Calculated properties

Mg2PtPd3 in Cmmm by DFT (PBEsol) => average volume per atom 15 Å^3/atom
Bi2Ba5O2 (010) surface in C2/m, #12, 5.5 Å film by hybrid DFT (HSE06) => theoretical direct gap Eg,dir 0.209 eV
AlAuCaSr in Amm2, #38 by OFR2 => DOS near EF (about ±0.2 eV) 0.838 states/eV per atom, mean carrier speed at the Fermi energy 4.206 10⁵ m/s
In5Ga2As7 in Cm, Sn substituting for Ga (site 1 of 2), 1 in 6 by DFT (LDA) (remark: doubtful: it includes the strain energy of another functional's geometry) => substitution energy 0.7 eV
Zn5Cu6Ge (001) surface in P2/m, #10, 19.1 Å film by hybrid DFT (HSE06) => DOS near EF (about ±0.2 eV) 0.233 states/eV per atom
Ga6ScY2 in P-31m, #162, point defect V_{Sc}⁰, 54-atom cell by DFT (PBEsol) => average outward displacement of the defect's nearest neighbors -0.163 angstrom, maximum change in position of a host atom 0.523 angstrom
Zn4SiGe3O12 in Cm, #8 by PBEsol0 => theoretical energy band gap 5.3 eV
Ti2Al2GeO9 in C2/m, #12, point defect F_{O} (site 1 of 7), 1 in 18 by hybrid DFT (HSE06) => theoretical largest gap near EF 2.769 eV, theoretical energy of the lowest unoccupied state relative to the highest occupied state 1.396 eV, total magnetic moment per cell 1 μ_B, maximum spin magnetic moment on a single atom 0.401 μ_B
Ta3W2Mo3 in R-3m, neutral B interstitial, 32-atom cell, from the pure elements by hybrid DFT (HSE06) (remark: doubtful: it includes the strain energy of another functional's geometry) => defect formation energy 0.9 eV
NbZr3Hf3N7 in Cm, #8 by DFT (r2SCAN) => DOS near EF (about ±0.4 eV) 0.318 states/eV per atom
4H-PbI2, sheet, 4 layers by HSE06@PBE => theoretical direct gap Eg,dir 2.949 eV; vs observed: PbI2 (P63mc): optical gap = 2.58 eV (nanostructure, 3 layers, 3 nm, 4 K, exciton photoluminescence peak wavelength)
Ni2PtCo3 (11-20) surface in P3m1, #156, 7.7 Å film by DFT (PBEsol) => surface energy γ 2.4 J/m²
AlMoTa2N2 in P4/nmm, #129, point defect Fe_{Al}, 1 in 8 by DFT (r2SCAN) (remark: doubtful) => substitution energy -0.4 eV
θ-Al2Cu in I4/mcm, Ir substituting for Cu, 12.5% Ir by DFT (r2SCAN) => unit cell dimension a 6.028 angstrom, c 4.811 angstrom, ⟨d⟩ from the doped site to its 10 NNs 2.549 angstrom, ΔV_atom/V_atom 1.169 %
YInAl6N8 in Pm, neutral N vacancy (site 7 of 8), 32-atom cell by DFT (r2SCAN) => average outward displacement of the defect's nearest neighbors 0.049 angstrom, maximum change in position of a host atom 0.183 angstrom
CrAlF6 in P-31c, neutral F vacancy, 48-atom cell by DFT (r2SCAN) => total magnetic moment per cell 19 μ_B, maximum spin magnetic moment on a single atom 3.194 μ_B
ZrHfGe2 (010) surface in Pmc21, #26, 10.7 Å film by HISS => theoretical energy band gap 0.0 eV
NiCu3Ba2P8 in P-4m2, #115 by SOGGA => DOS near EF (about ±0.4 eV) 0.215 states/eV per atom, alloy formation enthalpy from the I4/mmm parent compounds BaNi2P4 and BaCu2P4 -15.13 meV atom⁻¹
VCl2I in Amm2, #38 by HISS => maximum spin magnetic moment on a single atom 1.872 μ_B
GaHf2C (11-20) surface in R-3m, #166, 9.8 Å film by HSE12 => E_vac − EF 3.4 eV
Zn3Sr2O5 in Immm, #71, point defect V_{O}⁰ (site 2 of 3), 50-atom cell by hybrid DFT (HSE06) => theoretical largest gap near EF 1.098 eV, theoretical energy of the lowest unoccupied state relative to the highest occupied state 1.098 eV
B3 AlAs, point defect Bi_{As}, 6.25% Bi by hybrid DFT (HSE06) => unit cell dimension a 5.721 angstrom, ⟨d⟩ from the doped site to its 4 NNs 2.659 angstrom, ΔV_atom/V_atom 2.077 %
Bi2SnIn2Ca (010) surface in Pmc21, #26, 10.7 Å film by optB88-vdW (remark: doubtful: it includes the strain energy of another functional's geometry) => surface energy γ 0.5 J/m²
Ni3Fe2Mn5 (110) surface in P4/mmm, #123, 4.0 Å film by DFT (r2SCAN) => DOS near EF (about ±0.2 eV) 0.662 states/eV per atom, spin polarization near EF -35.05 %, maximum spin magnetic moment on a single atom 4.111 μ_B